Calculated properties

## In5Sb4As (R3m), +3% uniaxial strain along [0001]
DFT (PBEsol) results
lattice constant a: 4.523 Å
lattice constant c: 57.41 Å
density: 5.565 g/cm³
mean distance to the nearest neighbour: 2.778 Å
shortest distance from As to its first shell of neighbours: 2.677 Å
longest distance from As to its first shell of neighbours: 2.735 Å

## Cr2Tl (I4/mmm), +3% biaxial strain in the (001) plane, other dimensions held
PET-MAD-S 1.6 (machine-learned potential) results
lowest optical phonon at the zone centre (negative if imaginary): -43.75 cm⁻¹

## Fe2CoPdB2 (Cm)
WC results
net magnetic moment: 0.9 μB/atom

## Sr2ZrTiO6 (P4/mcc), +3% biaxial strain in the (001) plane
optB88-vdW results
calculated smallest direct gap: 2.377 eV

## Si2N2O (Cmc21), -3% biaxial strain in (001), no Poisson relaxation
DFT (PBE) results
energy relative to the unstrained cell: 17.57 meV/atom
mean in-plane stress, positive in tension: -7.864 GPa

## ordered Zr0.25Ti0.75Se1.25Te0.75 (P3m1)
rev-vdW-DF2 results
volume: 24 Å³/atom

## ordered W0.5Mo0.5SSe (P-6m2)
GFN1-xTB (tight binding) results
remark: doubtful: it relaxed to a cell whose proportions differ from the given one's by over 8%
calculated smallest direct gap: 0.521 eV
experimental value: W0.5Mo0.5SSe (alloy, P63/mmc): optical gap 1.74 eV (nanostructure, UV-Vis absorbance)

## InAl2P3 (P3m1)
GFN1-xTB (tight binding) results
bulk modulus: 69 GPa

## ordered Ga0.5AlIn0.5O3 (R3), +1.5% shear, axes [1-100] and [0001]
GLLB-SC results
remark: doubtful: the differences between the cells may be largely numerical noise or rounding
mean electron effective mass: 0.35 m_e

## AuAg12In3 (Pmmm), +1.6% uniaxial strain along [010]
r2SCAN meta-GGA results
density of states within about 0.4 eV of the Fermi level: 0.277 states/eV per atom
energy relative to the unstrained cell: 1.090 meV/atom
uniaxial stress, positive in tension: 1.225 GPa

## hexagonal HfB2
SevenNet-l3i5 (machine-learned potential) results
volume: 10 Å³/atom
experimental value: volume 9.90 Å³/atom (diffraction)

## TaMo3Se8 (P-6m2), +1.6% biaxial strain in (0001), no Poisson relaxation
PBE+D3(BJ) results
mean distance to the nearest neighbour: 2.557 Å
shortest distance from Se to its first shell of neighbours: 2.547 Å
longest distance from Se to its first shell of neighbours: 2.585 Å